Simulation summary

Task: estimate the rev-vdW-DF2 result for YMnO3 (space group P63cm).
Answer: enthalpy of formation -2.84 eV/atom

Q: What does rVV10 give for Ba4Ru3O10 (space group Cmce)?
A: The enthalpy of formation is -2.15 eV/atom.

When IrSi (Pnma) is measured, the formation enthalpy is -127.6 kJ/mol (powder, high-temperature mixing calorimetry).
Q: What does RPBE give for orthorhombic iridium monosilicide?
A: The enthalpy of formation is -0.66 eV/atom.

Task: estimate the r²SCAN result for orthorhombic CuGeO3 (space group Pmma).
Answer: enthalpy of formation -1.36 eV/atom

Q: What does HSE06+D3 give for B11 TiAu (space group P4/nmm)?
A: The enthalpy of formation is -0.45 eV/atom.

As measured, ZrB2 (P6/mmm) has a formation enthalpy of -324 kJ/mol (298 K).
Q: What does RPA give for AlB2-type ZrB2 (space group P6/mmm) (on the r2SCAN structure) (remark: from hcp Zr)?
A: The enthalpy of formation is -1.06 eV/atom.

Task: estimate the DFT-LDA result for C15 LaPt2 (space group Fd-3m).
Answer: enthalpy of formation -1.09 eV/atom

Experimentally, AgBr (Fm-3m) has a formation enthalpy of -100.37 kJ/mol (298 K).
Task: estimate the SCAN result for rock-salt AgBr (space group Fm-3m).
Answer: enthalpy of formation -0.40 eV/atom

Task: estimate the rev-vdW-DF2 result for double perovskite cesium sodium iron chloride (space group Fm-3m).
Answer: enthalpy of formation -1.69 eV/atom

Measurements on LuN (Fm-3m) find a formation enthalpy of -339 kJ/mol (rock salt).
Task: estimate the r2SCAN+D3 result for rock salt lutetium nitride.
Answer: enthalpy of formation -2.15 eV/atom

As measured, CuSO4 (Pnma) has a formation enthalpy of -771.4 kJ/mol, or -1.333 eV/atom (orthorhombic).
Q: What does BLYP give for copper(II) sulfate (CuSO4) (space group Pnma)?
A: The enthalpy of formation is -0.98 eV/atom.

Measurements on AlN (hexagonal, P63mc) find a formation enthalpy of -318 kJ/mol, or -1.65 eV/atom (298.15 K).
Task: estimate the GGA-PBE result for 3C-aluminum nitride.
Answer: enthalpy of formation -1.35 eV/atom

Experimentally, BaH2 (Pnma) has a formation enthalpy of -178.7 kJ/mol (298 K, standard enthalpy quoted from the National Bureau of Standards tables).
Q: What does r²SCAN give for cotunnite-type barium hydride?
A: The enthalpy of formation is -0.64 eV/atom.

Task: estimate the B3LYP result for gadolinium vanadate (GdVO4) (space group I41/amd).
Answer: enthalpy of formation -3.31 eV/atom

In experiments on TaCl3 (phase not stated), the formation enthalpy is -553.12 kJ/mol, or -1.4332 eV/atom (298 K).
Task: estimate the r2SCANh result for tantalum trichloride (TaCl3) (space group C2/m).
Answer: enthalpy of formation -1.46 eV/atom

Experimentally, CrSi2 (P6222) has a formation enthalpy of -23.1 kcal/mol (298 K).
Q: What does rev-vdW-DF2 give for C40 CrSi2 (space group P6222)?
A: The enthalpy of formation is -0.33 eV/atom.

As measured, NaBO2 (R-3c) has a formation enthalpy of -977 kJ/mol (298 K).
Q: What does PBE0 give for sodium metaborate (NaBO2) (space group R-3c)?
A: The enthalpy of formation is -2.34 eV/atom.

Q: What does optB86b-vdW give for LaCu2 (space group P6/mmm)?
A: The enthalpy of formation is -0.23 eV/atom.

As measured, TaFe2 (P63/mmc) has a formation enthalpy of -13.8 kcal/mol (298 K).
Q: What does PET-OMat (a learned potential that was trained on PBE), at its own relaxed structure and not DFT's give for TaFe2 (space group P63/mmc)?
A: The enthalpy of formation is -0.21 eV/atom.

Task: estimate the r2SCAN0 result for Na2ZnSn2S6 (space group Fdd2).
Answer: enthalpy of formation -0.90 eV/atom

Task: estimate the GGA-PBEsol result for Mo5Ge3 (space group P63/mcm).
Answer: enthalpy of formation -0.07 eV/atom

As measured, MgCO3 (R-3c) has a formation enthalpy of -1095.8 kJ/mol, or -2.2714 eV/atom (298 K).
Q: What does vdW-DF2 give for magnesite (MgCO3) (space group R-3c)?
A: The enthalpy of formation is -2.24 eV/atom.

Task: estimate the DFT-LDA result for W5B21 (space group P63/m).
Answer: enthalpy of formation -0.25 eV/atom

As measured, CdF2 (Fm-3m) has a formation enthalpy of -700.4 kJ/mol (298 K, fluorine bomb calorimetry).
Task: estimate the SCAN result for cubic cadmium fluoride.
Answer: enthalpy of formation -2.48 eV/atom